Calculated properties

TaWC2 (R-3m), +2.4% uniaxial strain parallel to [0001] by PBEsol -> mean density of states in a window of roughly ±0.2 eV centred on EF 0.382 states/eV per atom, avg. Fermi velocity vF 7.548 10⁵ m/s
RhPtPb4 (I422), applied [001]–[110] shear of +6.75% by PBE -> mean density of states in a window of roughly ±0.2 eV centred on EF 0.586 states/eV per atom, E_strain 5.834 meV atom⁻¹, τ 1.208 GPa
Na4CdTl3 (P-4m2) by PBEsol -> mean density of states in a window of roughly ±0.2 eV centred on EF 0.276 states/eV per atom
L10 FePt (P4/mmm) by SCAN -> mean density of states in a window of roughly ±0.2 eV centred on EF 0.600 states/eV per atom, avg. Fermi velocity vF 5.592 10⁵ m/s, DOS spin polarization near EF -54.61 %, maximum local spin moment 3.264 μ_B; vs lab value: ordered moment 2.8 μB (for Fe, by neutron diffraction, on a bulk sample)
NbSSe, 2D sheet, -0.5% in-plane biaxial strain by PBEsol -> mean density of states in a window of roughly ±0.2 eV centred on EF 0.881 states/eV per atom, E_strain 0.888 meV atom⁻¹, mean in-plane 2D stress (positive = tensile) -0.711 N/m
ordered Pt3Ga0.5Al0.5 (P4/mmm), at a pressure of 1.5 GPa by PBEsol -> mean density of states in a window of roughly ±0.2 eV centred on EF 0.637 states/eV per atom
Ru3Co5 (Pmm2), biaxially strained by +3% in the (010) plane by revTPSS -> mean density of states in a window of roughly ±0.2 eV centred on EF 1.562 states/eV per atom
TaWCN (Pmm2), uniaxial strain ∥ [001]: +3%, transverse dimensions constant by WC -> mean density of states in a window of roughly ±0.2 eV centred on EF 0.102 states/eV per atom
PdIr (R-3m), biaxially strained by -1.2% in the (0001) plane by PW91 -> mean density of states in a window of roughly ±0.2 eV centred on EF 1.229 states/eV per atom, avg. Fermi velocity vF 4.081 10⁵ m/s
CoNiTe2 (P-3m1), -2% uniaxial strain parallel to [0001] by PBE -> mean density of states in a window of roughly ±0.2 eV centred on EF 0.765 states/eV per atom, avg. Fermi velocity vF 3.437 10⁵ m/s, E_strain 2.778 meV atom⁻¹, uniaxial stress (tension positive) -2.569 GPa
TaW (Cmmm) by WC -> mean density of states in a window of roughly ±0.2 eV centred on EF 0.757 states/eV per atom, avg. Fermi velocity vF 6.317 10⁵ m/s
TaVWN3 (Amm2), +2.4% uniaxial strain parallel to [001] by PBEsol -> mean density of states in a window of roughly ±0.2 eV centred on EF 0.416 states/eV per atom, E_strain 9.859 meV atom⁻¹, uniaxial stress (tension positive) 13.49 GPa